Simulation summary

ordered InAs$_{0.4}$Sb$_{0.6}$ (No. 160) ((11$\bar{2}$0) in-plane biaxial strain of +0.75%) was studied in PBEsol (remark: without LO-TO splitting), where its highest phonon wavenumber at q = 0 (without LO–TO splitting) equals 203 cm⁻¹.

Sb$_2$Se$_2$Te (No. 166) (+4.5% shear, axes [11$\bar{2}$0] and [0001]) was studied in HSE06+D3 (remark: without LO-TO splitting), where its highest phonon wavenumber at q = 0 (without LO–TO splitting) equals 206 cm⁻¹.

Within PET-MAD-S 1.6 (machine-learned potential), Sr2TlTaO6 (Fm-3m) (remark: without LO-TO splitting) is found to have a highest phonon wavenumber at q = 0 (without LO–TO splitting) of 869 cm⁻¹.

CaCu$_2$GeTe$_4$ (No. 121) was studied in r²SCAN (remark: without LO-TO splitting), where its highest phonon wavenumber at q = 0 (without LO–TO splitting) equals 223 cm⁻¹.

BaLaNi2Ru2Ge4 (C222) was studied in MACE-MPA-0 (machine-learned potential) (remark: without LO-TO splitting), where its highest phonon wavenumber at q = 0 (without LO–TO splitting) equals 230 cm⁻¹.

Within PBEsol, ordered Al$_{0.25}$Ga$_{0.75}$P$_{0.75}$As$_{0.25}$ (No. 6) (remark: without LO-TO splitting) is found to have a highest phonon wavenumber at q = 0 (without LO–TO splitting) of 435 cm⁻¹.

Within MACE-MPA-0 (machine-learned potential), InGa5NPBi4 (Pmm2) (on the lattice of InGa5NPSb4) (remark: without LO-TO splitting) is found to have a highest phonon wavenumber at q = 0 (without LO–TO splitting) of 495 cm⁻¹.

Within PBEsol, ordered Mg$_{0.5}$Zn$_{0.5}$S$_{0.75}$Se$_{0.25}$ (No. 156) (+2% strain along [11$\bar{2}$0], no Poisson relaxation) (remark: without LO-TO splitting) is found to have a highest phonon wavenumber at q = 0 (without LO–TO splitting) of 373 cm⁻¹.

ordered Sn$_{0.5}$Ge$_{0.25}$Si$_{0.25}$ (No. 5) (uniaxial strain ∥ [100]: -1.2%) was studied in GFN1-xTB (tight binding) (remark: without LO-TO splitting), where its highest phonon wavenumber at q = 0 (without LO–TO splitting) equals 461 cm⁻¹.

AuNaRb$_3$ICl$_2$ (No. 6) (+1.5% shear, axes [100] and [010]) was studied in HSE06 (remark: without LO-TO splitting), where its highest phonon wavenumber at q = 0 (without LO–TO splitting) equals 142 cm⁻¹.

Ni$_3$Ge (No. 194) (uniaxial strain ∥ [1$\bar{1}$00]: +2.4%) was studied in PET-OMat-S (machine-learned potential) (remark: without LO-TO splitting), where its highest phonon wavenumber at q = 0 (without LO–TO splitting) equals 293 cm⁻¹.

Within PBEsol, PtRuO$_4$ (No. 65) ((001) in-plane biaxial strain of +2.4%) (remark: without LO-TO splitting) is found to have a highest phonon wavenumber at q = 0 (without LO–TO splitting) of 681 cm⁻¹.

ordered Sc$_{1.5}$In$_{0.5}$YN$_3$ (No. 47) was studied in PBEsol (remark: without LO-TO splitting), where its highest phonon wavenumber at q = 0 (without LO–TO splitting) equals 616 cm⁻¹.

Al$_2$B (No. 164) (at the lattice parameters of Al$_2$C) was studied in HSE06+D3(BJ) (remark: without LO-TO splitting), where its highest phonon wavenumber at q = 0 (without LO–TO splitting) equals 661 cm⁻¹.

wurtzite BeO (at 2 GPa) was studied in r²SCAN (remark: without LO-TO splitting), where its highest phonon wavenumber at q = 0 (without LO–TO splitting) equals 896 cm⁻¹. Measurements on BeO (bromellite, P63mc) at ambient pressure find a highest zone-centre phonon of 1097 cm⁻¹ (Raman).

SnHgSe (No. 156) was studied in optPBE-vdW (remark: without LO-TO splitting), where its highest phonon wavenumber at q = 0 (without LO–TO splitting) equals 155 cm⁻¹.

Within r²SCAN, AlGa$_2$YN$_4$ (No. 82) (at the lattice parameters of ScGa$_2$AlN$_4$) (remark: without LO-TO splitting) is found to have a highest phonon wavenumber at q = 0 (without LO–TO splitting) of 712 cm⁻¹.

SnTlMn (No. 107) was studied in r²SCAN (remark: doubtful: it relaxed to a cell whose proportions differ from the given one's by over 8%; without LO-TO splitting), where its highest phonon wavenumber at q = 0 (without LO–TO splitting) equals 132 cm⁻¹.

Within r2SCAN+D3(BJ), scheelite-type ScVO4 (I41/a) (+0.75% biaxial strain in the (001) plane) (remark: without LO-TO splitting) is found to have a highest phonon wavenumber at q = 0 (without LO–TO splitting) of 836 cm⁻¹. Measurements on unstrained ScVO4 (I41/a) find a highest zone-centre phonon of 826.1 cm⁻¹ (powder, Raman).

Fr2MoAgI6 (Fm-3m) was studied in PBEsol (remark: without LO-TO splitting), where its highest phonon wavenumber at q = 0 (without LO–TO splitting) equals 174 cm⁻¹.

Within HSE06+D3, orthorhombic SiS$_2$ (uniaxial strain ∥ [100]: -1.5%) (remark: without LO-TO splitting) is found to have a highest phonon wavenumber at q = 0 (without LO–TO splitting) of 637 cm⁻¹. In the lab, unstrained SiS2 (bulk chain structure of edge-sharing tetrahedra, Ibam) shows a highest zone-centre phonon of 630 cm⁻¹ (Raman).

V$_2$Ba$_2$Se$_2$OF$_2$ (No. 139) (uniaxial strain ∥ [100]: -1.5%) was studied in PBEsol (remark: not the ground state; doubtful; without LO-TO splitting), where its highest phonon wavenumber at q = 0 (without LO–TO splitting) equals 506 cm⁻¹.

Within PBEsol, NbScCa$_2$O$_6$ (No. 148) (at the lattice parameters of Sr$_2$ScNbO$_6$) (remark: without LO-TO splitting) is found to have a highest phonon wavenumber at q = 0 (without LO–TO splitting) of 749 cm⁻¹.

Within GFN1-xTB (tight binding), ordered Ga$_{0.4}$Al$_{0.6}$P$_{0.8}$As$_{0.2}$ (No. 44) (at 4 GPa) (remark: without LO-TO splitting) is found to have a highest phonon wavenumber at q = 0 (without LO–TO splitting) of 442 cm⁻¹.